Ca2MgFe(CO3)4 [P-1] by r2SCAN+U (remark: without LO-TO splitting) => highest zone-center phonon frequency 1540 cm-1
r-BS [R-3m] by r2SCAN+rVV10 (remark: without LO-TO splitting) => highest zone-center phonon frequency 1046 cm-1; vs experiment: highest zone-centre phonon 1047 cm⁻¹ (rhombohedral, gamma-GaS type, powder, 300 K, Raman spectroscopy)
HP-bismuth oxide by r2SCAN meta-GGA (remark: without LO-TO splitting) => highest zone-center phonon frequency 566 cm-1
Hf(SO4)2·4H2O [Fddd] by r2SCAN+rVV10 (remark: without LO-TO splitting) => highest zone-center phonon frequency 3464 cm-1
Y5Ir2O12 [C2/m] by r2SCAN meta-GGA (remark: without LO-TO splitting) => highest zone-center phonon frequency 717 cm-1
VBSe3 [R-3] by r2SCAN+rVV10 (remark: without LO-TO splitting) => highest zone-center phonon frequency 776 cm-1
δ-vanadium nitride by r2SCAN meta-GGA (remark: without LO-TO splitting) => highest zone-center phonon frequency 456 cm-1
Pd2HfF8 [C2/m] by r2SCAN meta-GGA (remark: without LO-TO splitting) => highest zone-center phonon frequency 625 cm-1